Computed values

Crystal  Symmetry  System  Method  Remark  Result  measured
TaMnAl2  P4/mmm  -  GGA-PBEsol  -  mean density of states in a window of roughly ±0.2 eV centred on E$_F$ 0.527 states/eV per atom; spin polarisation near the Fermi level -31.61 %; Hill shear modulus 80.14 GPa; VRH Young's modulus 205.0 GPa; second-order elastic constant C$_{11}$ 325.0 GPa; second-order elastic constant C$_{12}$ 65.15 GPa  -
In$_{12}$AuPtSr$_2$  I4/mmm, No. 139  -  vdW-DF-C09  -  heat of formation -0.3 eV/atom  -
epsilon-NbN  P63/mmc  at 6 GPa  GGA-PBEsol  -  volume 10 A^3/atom  NbN (Fm-3m) at ambient pressure: volume = 10.50 Å³/atom (diffraction)
WMoZrO$_8$  Cm, No. 8  +1.5% strain applied along the [010] axis  GGA-PBEsol  -  unit-cell edge length a 9.665 Å; lattice parameter b 6.109 Å; cell parameter along the c axis 6.242 Å; D$_{calc}$ 4.546 g cm⁻³; mean nearest-neighbor separation 1.812 Å; distance from oxygen to the closest atom in its first coordination shell 1.760 Å  -
Se$_2$O  C2, No. 5  -  PET-MAD-S 1.6+D3(BJ) (machine-learned potential)  -  bulk modulus K 21 GPa  -
As$_2$O$_3$  P-42$_1$c, No. 114  -  HSE  -  conduction-band effective mass 0.67 mₑ  -
Ba2SrFeO6  Fm-3m  -  GGA-PBEsol  -  mean density of states in a window of roughly ±0.2 eV centred on E$_F$ 0.466 states/eV per atom; spin polarisation near the Fermi level -95.97 %; Hill shear modulus 39.29 GPa; VRH Young's modulus 105.6 GPa; second-order elastic constant C$_{11}$ 229.6 GPa; second-order elastic constant C$_{12}$ 54.46 GPa  -
SrNb2O6  Pbcn  on the lattice of CaNb2O6  GGA-PBEsol  doubtful  harmonic average of the effective mass of holes over crystal directions 2.102 mₑ  -
GaMnPd$_2$  Fm-3m, No. 225  P = 20 GPa  optB86b-vdW  -  volume 13 A^3/atom  -
Ni$_7$Rh  Fm-3m, No. 225  -  r²SCAN  -  elastic-constant Debye temperature T$_D$ 498.9 K  -
InGa2Se4  P-42m  +1.2% biaxial strain in the (100) plane  r²SCAN  -  volume 28 A^3/atom  -
Hf2PtSe6  R-3  -  r²SCAN+D3(BJ)  -  heat of formation -1.1 eV/atom  -
PbNi$_5$Si  P4/mmm, No. 123  -  r²SCAN  -  D$_{calc}$ 9.779 g cm⁻³; mean nearest-neighbor separation 2.380 Å; unit-cell edge length a 3.746 Å; cell parameter along the c axis 6.399 Å; mean distance d$_{avg}$ of the 12 nearest atoms from the Pb site 2.667 Å  -
CaTe2O5  C2/c  -  r²SCANh  -  computed E$_{gap}$ 3.8 eV  -
Sn$_2$CuAuPd$_4$  Pmmm, No. 47  under biaxial strain of -4.5% in the (001) plane, other dimensions fixed  HSE  -  mean density of states in a window of roughly ±0.2 eV centred on E$_F$ 0.389 states/eV per atom; E(ε) − E(0) 79.62 meV atom⁻¹; mean biaxial stress (tension positive) -19.91 GPa  -
GaMnRh$_2$  Fm-3m, No. 225  -  LAK  -  net magnetic moment μ 1.1 μB per atom  -